* monoclinic Au₂SnBi₂ in No. 11, (010) slab, 6.5 Å thin film: r²SCAN+SOC (remark: doubtful: it includes the strain energy of another functional's geometry) surface formation energy 0.39 J m⁻²
* cubic RbKNaSb in No. 216, P on the Sb site (P_{Sb}), 1/8 substitution: OFR2 (remark: doubtful: it includes the strain energy of another functional's geometry) energy of substitution 0.96 eV
* orthorhombic AlIn₂As₃ in No. 36: HSE06 hybrid DFT crystallographic density Dx 5.043 g/cc, average distance from each atom to its closest neighbor 2.518 Å, lattice parameter along the a axis 12.61 Å, cell length b 7.283 Å, length of lattice vector c 6.903 Å, In–neighbour distance averaged over the 4 closest atoms 2.642 Å
* monoclinic AgZnGaTe₃ in No. 8, Pb on the Ga site (Pb_{Ga}), with 25% lead: HSE06 hybrid DFT calculated largest energy gap near the Fermi level 0.428 eV, calculated E_gap (HOMO-LUMO) 0.000 eV
* orthorhombic MgZrNi₂ in No. 38: SevenNet-0 (machine-learned potential) Voigt–Reuss–Hill shear modulus 22.56 GPa, Young's modulus (Voigt–Reuss–Hill average) 63.57 GPa, ν_VRH 0.409, longitudinal acoustic velocity (polycrystalline average) 4.961 km/s, transverse elastic wave velocity in the polycrystal 1.946 km/s, elastic Debye temperature θD 259.3 K
* Pt8Ni in I4/mmm, (001) surface, 3.9 Å film: DFT (PBEsol) calculated band gap Eg 0.00 eV
* Zr2PtGe in P21/m, (010) surface, 5.9 Å film: HISS+SOC calculated band gap Eg 0.00 eV
* tetragonal Ba₂Pb₆Se₅S₃ in No. 139: vdW-DF2 (remark: doubtful: it includes the strain energy of another functional's geometry) energy of mixing ΔE_mix (reference states: BaPb₃S₄ and BaPb₃Se₄, both in space group P4/mmm) 11.64 meV per atom
* monoclinic Mn₂Co₈Al₃In₃ in No. 6: HISS calculated band gap Eg 0.00 eV
* tetragonal SrTiPt₂Al in No. 119: DFT-LDA DOS within ~0.4 eV of EF 0.931 states/eV per atom
* K2FeGeTe4 in I-42m, Cu substituting for Fe, 1 in 4: HSE06 hybrid DFT (remark: doubtful) calculated largest energy gap near the Fermi level 0.640 eV, calculated E_gap (HOMO-LUMO) 0.640 eV
* TiPtSe3Te in Cm: rVV10 (remark: doubtful: it relaxed to a cell whose proportions differ from the given one's by over 8%) atomic volume 24.1 A^3/atom
* cubic MgCd₃Se₄ in No. 215, Sb on the Se site (Sb_{Se}), 1/16 substitution: SevenNet-0 (machine-learned potential) energy of substitution 1.48 eV
* monoclinic MgZn₃Ag₂F₁₀ in No. 8: HSE06 hybrid DFT energy of mixing ΔE_mix (reference states: Mg₂AgF₅ and Zn₂AgF₅, both in space group Cmcm) 0.149 meV per atom
* BeCd3S4 in I-42m, (100) surface, 14.0 Å film: WC CBM depth below vacuum 5.35 eV
* trigonal Hf₆CN₂ in No. 162: PET-OMAD-S (machine-learned potential) (remark: without LO-TO splitting) highest phonon wavenumber at q = 0 (without LO–TO splitting) 614 cm⁻¹
* Hf2Zr2MoC5 in R3m, neutral Hf-on-Zr antisite (site 1 of 2), 30-atom cell: r2SCAN meta-GGA (remark: doubtful: the cells may differ in a second way, such as a distortion that only some of them made, so their differences needn't come from the stated change) DOS within ~0.4 eV of EF 0.189 states/eV per atom
* Fr3KBr4 in Cmmm: r2SCAN meta-GGA CBM effective mass 0.36 m0
* PdNiAu6 in I4/mmm: DFT (PBEsol) DOS within ~0.2 eV of EF 0.510 states/eV per atom, Voigt–Reuss–Hill shear modulus 29.07 GPa, Young's modulus (Voigt–Reuss–Hill average) 82.81 GPa, elastic constant C11 213.0 GPa, elastic constant C12 157.6 GPa, elastic constant C13 176.3 GPa
* Sr2MnFeO6 in P4/mmm: HSE06 hybrid DFT DOS within ~0.4 eV of EF 0.061 states/eV per atom, electron spin polarization in an energy window around EF 87.98 %, largest on-site spin moment 3.585 μ_B
* tetragonal MgAu₅Al in No. 123: AM05 DOS within ~0.4 eV of EF 0.288 states/eV per atom
* tetragonal MgCd₄O₅ in No. 87, (001) slab, 6.9 Å thin film: HSE06 hybrid DFT CBM depth below vacuum 3.86 eV
* monoclinic Ba₂ZnSi₂O₇ in No. 15, Rb on the Ba site (Rb_{Ba}), with 25% rubidium: DFT (PBEsol) total magnetic moment per cell 0.999 μ_B, largest on-site spin moment 0.127 μ_B
* monoclinic NiMn in No. 10: r2SCAN meta-GGA (remark: doubtful: it relaxed to a cell whose proportions differ from the given one's by over 8%) magnetization M 2.24 μB per atom
* Sn2Nb2O7 in C2/m, Ga substituting for Sn, 25% Ga: revPBE0 calculated largest energy gap near the Fermi level 2.187 eV, calculated E_gap (HOMO-LUMO) 2.187 eV, total magnetic moment per cell 1 μ_B [observed: undoped Sn2Nb2O7 (pyrochlore, cubic, Fd-3m): band gap = 2.22 eV (powder, UV-vis diffuse reflectance)]
* orthorhombic MgNiIn in No. 62, (100) slab, 8.5 Å thin film: r2SCAN meta-GGA average distance from each atom to its closest neighbor 2.544 Å, height difference between the highest and lowest nuclei in the film 6.896 Å, shortest nearest-neighbor distance 2.461 Å
* La3PSe2 in Immm, neutral La vacancy (site 1 of 2), 30-atom cell: HSE06 hybrid DFT DOS within ~0.4 eV of EF 0.333 states/eV per atom
* triclinic HfTi₂VSi₈ in No. 1, neutral vacant Ti site (Va_{Ti}) (site 2 of 2), 36 atoms per supercell: HISS DOS within ~0.4 eV of EF 0.219 states/eV per atom
* tetragonal Pt₅SnSb in No. 123, Cd on the Sb site (Cd_{Sb}), 1/4 substitution: HSE06 hybrid DFT (remark: doubtful: it includes the strain energy of another functional's geometry) energy of substitution 0.49 eV
* tetragonal Pt₅SnP in No. 123, neutral vacant Pt site (Va_{Pt}) (12-fold site), 28 atoms per supercell: HSE06 hybrid DFT DOS within ~0.4 eV of EF 0.258 states/eV per atom
* tetragonal V₂CrMn in No. 123, Mo on the Mn site (Mo_{Mn}), 1/8 substitution: r²SCAN+rVV10 DOS within ~0.4 eV of EF 0.643 states/eV per atom
* Rb2NiH4 in I4/mmm, (100) surface, 11.7 Å film: HSE06 hybrid DFT calculated Eg^dir 2.915 eV